When Pt2ZrS4Te2 [P3m1] is calculated with r2SCAN+rVV10, the lowest optical phonon at the zone centre (negative if imaginary) is 24.51 cm⁻¹.
We ran DFT (LDA) on cubic rubidium potassium oxide RbKO [F-43m, No. 216] and found that its volume is 21.4 Å³ per atom.
Measurements on Sn (Fd-3m) at ambient pressure find a volume of 34.19 Å³/atom (diffraction). We ran MS-B86bl on alpha-Sn [Fd-3m] (at 2 GPa) and found that its volume is 34.1 Å³ per atom.
We ran PET-OMAD-S (machine-learned potential) on orthorhombic Ca2GeAl [Cmcm, No. 63] (remark: without LO-TO splitting) and found that its highest zone-center phonon is 329 cm⁻¹.
When tetragonal copper zinc iodide Cu2ZnI4 [P-42m, No. 111] is calculated with PET-OMat-S (machine-learned potential), the volume is 31.9 Å³ per atom.
We ran DFT-PBEsol on tetragonal MgScNO [P4/mmm, No. 123] and found that its calculated smallest direct gap is 0.779 eV.
We ran HISS on Ag4Al3 [Immm] (-1% biaxial strain in the (001) plane) and found that its volume is 16.4 Å³ per atom.
When NbPtSi [P63mc] is calculated with r2SCAN+rVV10, the formation energy is -0.67 eV per atom.
We ran DFT-HSE06 on orthorhombic iron boride FeB2 [Pnma, No. 62] (at 5 GPa) and found that its calculated band gap is 1.21 eV.
When rhombohedral potassium rhodium selenide KRhSe2 [R3m, No. 160] (+3% biaxial strain in the (0001) plane, other dimensions held) is calculated with HSE12 (remark: without LO-TO splitting), the highest zone-center phonon is 247 cm⁻¹.
When tetragonal Rh-In-Al compound Rh5InAl4 [P4/mmm, No. 123] is calculated with DFT-PBEsol, the phonon-limited resistivity at 300 K is 6.4 μΩ cm.
When orthorhombic Mo-Cr compound Mo3Cr [Immm, No. 71] (+2% biaxial strain in the (001) plane) is calculated with DFT (LDA), the density of states within about 0.2 eV of the Fermi level is 0.713 states/eV per atom and the mean Fermi velocity is 5.775 10⁵ m/s.
When tetragonal barium tin oxide Ba3SnO4 [I4/mmm, No. 139] is calculated with DFT-PBEsol, the volume is 19.3 Å³ per atom.
When tetragonal CsRbCa2AsSb [P4mm, No. 99] is calculated with DFT-PBEsol, the lowest optical phonon at the zone centre (negative if imaginary) is 40.55 cm⁻¹, the mean electronic relative permittivity is 6.257, the long-wavelength refractive index (mean over directions) is 2.501 and the birefringence (extraordinary less ordinary index) is -0.082.
We ran DFT-PBEsol on orthorhombic Mn-Fe compound MnFe2 [Cmcm, No. 63] and found that its volume is 10.0 Å³ per atom.
Measurements on unstrained ZnAl2O4 (Fd-3m) find a highest zone-centre phonon of 758 cm⁻¹ (single crystal, Raman). We ran DFT-r2SCAN on ZnAl2O4 spinel (-2.25% uniaxial strain along [110], other dimensions held) (remark: without LO-TO splitting) and found that its highest zone-center phonon is 803 cm⁻¹.